Calculated properties

WRuB₂ (tungsten ruthenium boride) (space group Amm2); r2SCAN; mean atomic volume 10.0 A^3/atom
LaLuBiO₂ (lanthanum lutetium bismuth oxide) (space group Imma); r2SCAN+rVV10; mean atomic volume 21.1 A^3/atom
BaIrF (barium iridium fluoride) (space group R3̄m); r2SCAN+rVV10; mean atomic volume 22.5 A^3/atom
Na₂SnBi intermetallic (space group P4/mmm); r2SCAN+rVV10; mean atomic volume 26.6 A^3/atom
Mn₂Pd₄As (manganese palladium arsenide) (space group I4/mmm); r2SCAN; mean atomic volume 15.6 A^3/atom
NdPtSb (neodymium platinum antimonide) (space group P6₃mc); r2SCAN+rVV10; mean atomic volume 24.0 A^3/atom
Bi₂Sn₂Te₅ (bismuth tin telluride) (space group P3̄m1); r2SCAN; mean atomic volume 34.7 A^3/atom
RbInSe2 (space group I4/mcm); r2SCAN+rVV10; mean atomic volume 29.9 A^3/atom; vs lab value: RbInSe2 (C2/c): volume 32.77 Å³/atom (diffraction)
BeHfF₆ (beryllium hafnium fluoride) (space group P1); rev-vdW-DF2; mean atomic volume 11.8 A^3/atom
BaSr2Ca (space group P4/mmm); r2SCAN; mean atomic volume 54.8 A^3/atom
TiTaN₃ (titanium tantalum nitride) (space group R3c); r2SCAN; mean atomic volume 11.0 A^3/atom
Na₃AuTe₂ (sodium gold telluride) (space group Ibam); r2SCAN+rVV10; mean atomic volume 30.7 A^3/atom
CaPd₂Sn intermetallic (space group Fm3̄m); PBE; mean atomic volume 19.5 A^3/atom
spinel magnesium indium selenide; r2SCAN; mean atomic volume 26.0 A^3/atom
NbOBr₂ (niobium oxydibromide) (space group Cm); r2SCAN+rVV10; mean atomic volume 22.6 A^3/atom
TiNb2Ge2 (space group P4/mbm); r2SCAN; mean atomic volume 16.4 A^3/atom